{"formula": "Np2O4F", "sg": "C2/m", "xc": "r2SCAN+U", "largest sphere-integrated spin magnetic moment [μB]": 2.30}
{"formula": "RbCoZrS3", "sg": "P2_1/m", "xc": "DFT-r2SCAN", "largest sphere-integrated spin magnetic moment [μB]": 1.75}
{"formula": "CeSiI", "sg": "P-3m1", "xc": "r2SCAN+rVV10", "largest sphere-integrated spin magnetic moment [μB]": 0.95}
{"formula": "AgCrZrS4", "sg": "P2", "xc": "DFT-r2SCAN", "largest sphere-integrated spin magnetic moment [μB]": 2.74}
{"formula": "Cs3MnH5", "sg": "I4/mcm", "xc": "DFT-r2SCAN", "largest sphere-integrated spin magnetic moment [μB]": 3.44}
{"formula": "CaCr6S8", "sg": "R-3", "xc": "DFT-r2SCAN", "largest sphere-integrated spin magnetic moment [μB]": 2.85}
{"formula": "VPd4Cu", "sg": "Pmmm", "xc": "DFT-r2SCAN", "largest sphere-integrated spin magnetic moment [μB]": 1.49}
{"formula": "UVI6", "sg": "C2/m", "xc": "r2SCAN+U+rVV10", "largest sphere-integrated spin magnetic moment [μB]": 2.62}
{"formula": "Hf2Mn3Al", "sg": "P6_3/mmc", "xc": "DFT-r2SCAN", "largest sphere-integrated spin magnetic moment [μB]": 3.18, "altermagnetic stabilisation energy, min E_other − min E_AM [meV per magnetic atom]": -48}
{"formula": "Ta3FeRu4", "sg": "Pmmm", "xc": "DFT-r2SCAN", "largest sphere-integrated spin magnetic moment [μB]": 3.20}
{"formula": "SrCrU2N5", "sg": "Immm", "xc": "DFT-r2SCAN", "largest sphere-integrated spin magnetic moment [μB]": 1.87}
{"formula": "Ba2Co(SeO3)2Cl2", "sg": "Pnnm", "xc": "r2SCAN+U", "largest sphere-integrated spin magnetic moment [μB]": 2.61, "altermagnetic stabilisation energy, min E_other − min E_AM [meV per magnetic atom]": -2.8}
{"formula": "cubic double perovskite Sr2MnWO6", "xc": "r2SCAN+U", "largest sphere-integrated spin magnetic moment [μB]": 4.15, "expt.": "Sr2MnWO6 (P21/c): ordered moment 4.54 μB (for Mn, 2.4 K, neutron powder diffraction)"}
{"formula": "Nb2WSe4S2", "sg": "R3m", "xc": "r2SCAN+rVV10", "largest sphere-integrated spin magnetic moment [μB]": 0.49}
{"formula": "Ti2FePdPt2Al2", "sg": "P-4m2", "xc": "DFT-r2SCAN", "largest sphere-integrated spin magnetic moment [μB]": 2.24}
{"formula": "GaTi4S8", "sg": "F-43m", "xc": "DFT-r2SCAN", "largest sphere-integrated spin magnetic moment [μB]": 0.47, "altermagnetic stabilisation energy, min E_other − min E_AM [meV per magnetic atom]": -41}